Computed values

| Compound | Symmetry | System | Method | Remark | Cell volume per atom [Å³ per atom] | measured |
|---|---|---|---|---|---|---|
| SiO2 | P3_121, #152 | biaxial ε∥ = +3.6%, (0001) plane | non-SCC DFTB (tight binding) | doubtful | 13.2 | unstrained SiO2 (P3121): volume = 12.58 Å³/atom (diffraction) |
| Li3Co2VO6 | C2/m, #12 | under uniaxial strain of -1% in the [010] direction | PBEsol | - | 8.1 | - |
| La2CoAlO6 | P4/mmm, #123 | biaxial ε∥ = +2%, (100) plane | MACE-MPA-0 (machine-learned potential) | - | 11.6 | - |
| AgCrGeO4 | P6_222, #180 | - | PBE+U | - | 15.2 | - |
| LaAgV2O6 | P4/mmm, #123 | - | MACE-MPA-0 (machine-learned potential) | - | 11.9 | - |
| Li2TaNbO6 | R3 | -0.75% uniaxial strain along [0001] | PET-MAD-S 1.6 (machine-learned potential) | - | 10.5 | - |
| CuAu-I-type GaSb0.5As0.5 | - | biaxial ε∥ = +2.25%, (100) plane | revTPSS | - | 26.6 | - |
| PbSnO2 | R3m, #160 | - | r2SCAN | - | 18.2 | - |
| AlSb | R-3m, #166 | at 2 gigapascals | revTPSS | - | 21.4 | AlSb (F-43m) at ambient pressure: volume = 28.86 Å³/atom (diffraction) |
| 4H-Ge | - | - | GFN1-xTB (tight binding) | - | 24.4 | Ge (Fd-3m): volume = 22.63 Å³/atom (diffraction) |
| V4AlTe8 | F-43m, #216 | - | PBE | - | 25.7 | - |
| Fe2HF | P-4m2, #115 | at 6 gigapascals | MACE-MPA-0 (machine-learned potential) | doubtful: it relaxed to a cell whose proportions differ from the given one's by over 8% | 12.0 | - |
| cubic Rb2S | - | - | r2SCAN | - | 39.2 | volume = 37.31 Å³/atom (diffraction) |
| LuInSn | Imma, #74 | - | PET-OMAD-S (machine-learned potential) | - | 24.6 | - |
| ordered Sc0.75In0.25N | C2/m, #12 | C2/m ordered phase, 42% dissimilar pairs | r2SCAN | - | 11.8 | - |
| Sr2NF | R-3m, #166 | - | optB88-vdW | - | 18.9 | - |